First-principles data

- K2NiF4-type calcium orthosilicate: DFT-PBEsol cell volume per atom 11 Å³/atom [measured: Ca2SiO4 (P21/c): volume 12.38 Å³/atom (diffraction)]
- Mg1 Pt1 Ti1 Zn1 [F4̄3m]: r2SCAN+SOC cell volume per atom 15 Å³/atom